HSE06 hybrid DFT gives PbSb2O6-type strontium metaantimonate (space group No. 162) a calculated E$_{gap}$ of 4.83 eV. When it is measured, the band gap is 5.0 eV (powder, optical).
r2SCAN meta-GGA predicts that Zr$_5$CuPb$_3$ (space group No. 193) has a calculated E$_{gap}$ of 0.00 eV.
HSE06 hybrid DFT gives BaSn3O4 (space group P-62c) a calculated E$_{gap}$ of 2.57 eV.
HSE06 hybrid DFT predicts that Ca$_7$Pt$_{24}$SnO$_{48}$ (space group No. 65) has a calculated E$_{gap}$ of 0.00 eV.
HSE06 hybrid DFT gives γ-barium pentafluoroaluminate a calculated E$_{gap}$ of 9.79 eV.
HSE06 hybrid DFT gives bismuth telluride (Bi$_2$Te$_3$) (space group No. 11) a calculated E$_{gap}$ of 1.12 eV. As measured, Bi2Te3 (tellurobismuthite, R-3m) has a band gap of 0.15 eV.
HSE06 hybrid DFT gives Cu$_2$Al$_2$Se$_3$S (space group No. 5) a calculated E$_{gap}$ of 2.51 eV.
HSE06 hybrid DFT predicts that MgMo2O7 (space group P21/c) has a calculated E$_{gap}$ of 5.11 eV.
HSE06 hybrid DFT gives CuIn2PSe2 (space group Cc) a calculated E$_{gap}$ of 0.79 eV.
HSE06 hybrid DFT predicts that Sb$_2$S (space group No. 164) has a calculated E$_{gap}$ of 0.00 eV.
HSE06+D3 gives Mg$_2$HgTe$_3$ (space group No. 9) a calculated E$_{gap}$ of 2.24 eV.
HSE06 hybrid DFT gives PZT 80/20 (Pb$_5$Zr$_4$TiO$_{15}$) (space group No. 8) a calculated E$_{gap}$ of 3.99 eV.